Computed values

Task: estimate the HSE06 hybrid DFT result for Bi2GaZrVO9 (Cm).
Answer: calculated least direct gap 2.80 eV and calculated band gap with spin-orbit coupling 2.71 eV

Q: What does DFT (PBEsol) give for SnTi₂O₆ (P3̄1m)?
A: The volume is 10.7 Å³/atom.

Q: What does r2SCAN meta-GGA give for HgSrTe₂ (Pnnm)?
A: The net magnetic moment is 0.00 μB/atom.

Task: estimate the r2SCAN+rVV10 result for a (111)-oriented Bi₂Cs₄O₅ surface (C2/m).
Answer: surface energy 0.26 J/m2

Task: estimate the r2SCAN+rVV10 result for a (001)-oriented Ti₃K₂Te₄ surface (C2/m).
Answer: surface energy 0.24 J/m2

Task: estimate the r2SCAN meta-GGA result for a (111)-oriented SnPd₆Pa surface (Fm3̄m).
Answer: surface energy 1.22 J/m2

Q: What does HSE06 hybrid DFT give for InNaS₂ (R3̄m)?
A: The calculated least direct gap is 3.04 eV.

Task: estimate the r2SCAN+rVV10 result for KBa8Cu8P8 (P-3m1).
Answer: exfoliation energy 36.8 meV/Å² and exfoliation energy without the dispersion term 29.8 meV/Å²

Task: estimate the DFT (PBEsol) result for Ti₃Hf₃C₂N₃ (Cm).
Answer: bulk modulus 225 GPa

Q: What does SCAN (on a learned potential's structures, which DFT didn't relax again where its forces were small, with any size correction from that potential's own relaxations) give for PaYO₄ (Fd3̄m) (ion: Cu, by: interstitial, directions: 1)?
A: The migration barrier for interstitial Cu along the easiest path is 2.60 eV.

Q: What does DFT (PBEsol) give for GaCuNi₂ (I4/mmm)?
A: The density is 9.26 g/cm³ and the states at Fermi level is 0.32 per eV per atom.

Q: What does HSE06 hybrid DFT give for lanthanum borate (R3̄c)?
A: The calculated band gap is 6.37 eV.

Task: estimate the r2SCAN meta-GGA result for the (110) surface of Co2FeSi (Cmcm).
Answer: work function 4.50 eV

Task: estimate the HSE06 hybrid DFT result for 6H-SrMnO3 (P63/mmc).
Answer: calculated least direct gap 3.10 eV, density 5.62 g/cm³ and energy above competing phases 11 meV/atom
In experiments on SrMnO3 (4H hexagonal perovskite, P63/mmc), the band gap is 2.5 eV (film, UV-Vis transmission).

Task: estimate the r2SCAN meta-GGA result for half-Heusler PdScSb.
Answer: bulk modulus 109 GPa

Q: What does r2SCAN meta-GGA give for Fe₂Mn₆V₇ (I4/mmm)?
A: The net magnetic moment is 0.30 μB/atom.